DFT results

| compound | space group | system | method | result | measured |
|---|---|---|---|---|---|
| Zr<sub>4</sub>LaSr<sub>3</sub>AsO<sub>11</sub>(010) surface | P2<sub>1</sub> | - | DFT-r2SCAN | E<sub>surf</sub> 1.26 J/m2 | - |
| Mg<sub>2</sub>SeS | R-3m | - | r2SCAN+rVV10 | ρ<sub>calc</sub> 3.53 g cm⁻³; energy above the lowest-energy combination of other phases 13 meV/atom; cohesive energy 3.92 eV per atom | - |
| luzonite-type Ga<sub>3</sub>InP<sub>4</sub> | P-43m | - | r2SCANh | net spin moment 0.00 μ_B/atom | - |
| LiAl5Te8 | C2 | (010) surface | r2SCAN+rVV10 | E<sub>surf</sub> 0.49 J/m2 | - |
| GaAgTe<sub>2</sub> | P-4m2 | - | DFT-HSE06 | theoretical band gap 0.55 eV | GaAgTe2 (I-42d): band gap 1.36 eV |
| Os<sub>3</sub>Ti<sub>2</sub>Ge | P-3m1 | - | DFT-r2SCAN | shear modulus G 145 GPa; Young's modulus E 370 GPa | - |
| Ni<sub>4</sub>Fe<sub>2</sub>MnTiSb<sub>4</sub> | P-42m | - | DFT-r2SCAN | formation energy from the elements -0.29 eV per atom | - |
| alpha-Zn<sub>2</sub>BaAs<sub>2</sub> | - | - | DFT-HSE06 | theoretical band gap 0.76 eV | Zn2BaAs2 (tetragonal ThCr2Si2-type (beta), I4/mmm): band gap 0.23 eV (ceramic, four-probe dc conductivity) |
| Rb2MgHfO2F4 | P4/mmm | - | DD-RSH-CAM with spin-orbit coupling | theoretical excess of the smallest direct bandgap over the fundamental bandgap at the DD-RSH-CAM level 0.57 eV | - |
| SnAu<sub>2</sub>MgO<sub>4</sub> | C2/c | - | DFT-r2SCAN | formation energy from the elements -1.47 eV per atom | - |
| PdBa<sub>2</sub>Si(10-1) surface | P2<sub>1</sub>/m | - | DFT-r2SCAN | work function φ 2.23 eV | - |
| ReCu<sub>2</sub>Cl<sub>6</sub> | P-1 | - | r2SCAN+rVV10 | formation energy from the elements -0.80 eV per atom | - |